L11 CuPt ((11-20) biaxial strain, ε = +1.5%) was studied in HSE03, where its mean atomic volume equals 14.0 A^3/atom.

In2B2NSb3 [P3m1] was studied in HSE06 hybrid DFT, where its mean atomic volume equals 21.3 A^3/atom.

Within DFT (PBEsol), Be2Cd2MgTe5 [I-4m2] is found to have a mean atomic volume of 28.8 A^3/atom.

Within PET-MAD-S 1.6 (machine-learned potential), SnNaCl3 [R3c] is found to have a mean atomic volume of 30.3 A^3/atom.

KNaSe [P4/nmm] was studied in r2SCAN meta-GGA, where its mean atomic volume equals 30.5 A^3/atom. Experimentally, KNaSe (Pnma) has a volume of 28.00 Å³/atom (diffraction).

Within PET-MAD-S 1.6 (machine-learned potential), AlBAs2 [P-4m2] (-0.75% biaxial strain in the (001) plane) is found to have a mean atomic volume of 17.9 A^3/atom.

Mg2SiO4 [Fd-3m] (+1.5% [111] uniaxial strain) was studied in PET-MAD-S 1.6 (machine-learned potential), where its mean atomic volume equals 9.4 A^3/atom. In the lab, unstrained Mg2SiO4 (Fd-3m) shows a volume of 9.36 Å³/atom (diffraction).

LaLuO3 [Pmn21] was studied in MACE-MPA-0+D3(BJ) (machine-learned potential), where its mean atomic volume equals 13.7 A^3/atom.